At the LDA level, TiC (titanium carbide) (P63mc) shows a volume of 11 Å³/atom. Measurements on TiC (Fm-3m) find a volume of 10.13 Å³/atom (diffraction).
At the vdW-DF-cx level, In3GaSe3S (P3m1) (+1.2% isotropic strain within the (0001) plane) shows a volume of 28 Å³/atom.
According to SevenNet-0 (machine-learned potential), TaWMo2P4 (Cm) has a volume of 15 Å³/atom.
According to GFN1-xTB (tight binding), Ge7SiC8 (P3m1) (+1.6% biaxial strain in the (0001) plane) has a volume of 14 Å³/atom.
At the PBE level, Fe6TeSe5 (R3) (under 4 GPa) shows a volume of 17 Å³/atom.
At the PBE level, PtNiCu2 (C2/m) (under 4.5 GPa) shows a volume of 12 Å³/atom.
At the PET-OMat-S (machine-learned potential) level, Zr4Al2CN (P312) shows a volume of 17 Å³/atom.
At the rev-vdW-DF2 level, SnReSeTe3 (P3m1) shows a volume of 27 Å³/atom.